First-principles data

Pb$_{2}$SeTe (P3m1) by PET-OMat-S (machine-learned potential) -> volume per atom 40.9 Å³ per atom
PrN (praseodymium nitride) (Fm-3m) by MACE-MPA-0 (machine-learned potential) -> volume per atom 17.7 Å³ per atom [experiment: volume 17.07 Å³/atom (diffraction)]
Pb$_{2}$SrIrO$_{6}$ (lead strontium iridium oxide) (Fm-3m), 6 GPa by CHGNet 0.3.0 (machine-learned potential) -> volume per atom 14.9 Å³ per atom
W$_{2}$MoReS$_{8}$ (tungsten molybdenum rhenium sulfide) (Pmm2) by GFN1-xTB (tight binding) (remark: doubtful: it relaxed to a cell whose proportions differ from the given one's by over 8%) -> volume per atom 17.3 Å³ per atom
spinel MnFe$_{2}$O$_{4}$ by PBE -> volume per atom 10.8 Å³ per atom [experiment: volume 10.96 Å³/atom (diffraction)]
K$_{2}$PdCl$_{4}$ (potassium palladium chloride) (P4/mmm) by rev-vdW-DF2 -> volume per atom 28.7 Å³ per atom [experiment: volume 28.77 Å³/atom (diffraction)]
NaCl (sodium chloride) by PBE -> volume per atom 23.2 Å³ per atom [experiment: volume 22.42 Å³/atom (295 K, diffraction)]
Mn$_{2}$SbBr (P3m1) by optB88-vdW -> volume per atom 24.4 Å³ per atom
WAs (tungsten arsenide) (P6$_{3}$mc) by PET-MAD-S 1.6 (machine-learned potential) -> volume per atom 17.2 Å³ per atom
2H-Ag by LDA -> volume per atom 16.1 Å³ per atom [experiment: volume 17.81 Å³/atom (diffraction)]
BaSb$_{2}$O$_{6}$ (P-31m), under biaxial strain of +2.4% in the (0001) plane by PBEsol -> volume per atom 16.3 Å³ per atom [experiment: unstrained BaSb2O6 (P-31m): volume 15.59 Å³/atom (294 K, diffraction)]
Li$_{2}$TaNbO$_{6}$ (lithium tantalum niobium oxide) (P4/m), 20 GPa by PBE -> volume per atom 10.4 Å³ per atom